First-principles data

Crystal; Space group; System; Method; Remark; Result; experiment
Mg2PbSeTe2; Imm2; uniaxial [010] strain of -1%; PBEsol; doubtful; mh* (harmonic average over directions) 0.917 m₀; -
quartz (SiO2); P3221; (0001) biaxial strain, ε∥ = -4.5%, ε⊥ = 0; PBEsol+D3(BJ); -; computed direct band gap 6.141 eV; unstrained SiO2 (P42/mnm): optical gap 8.75 eV (single crystal, 290 K, optical absorption threshold)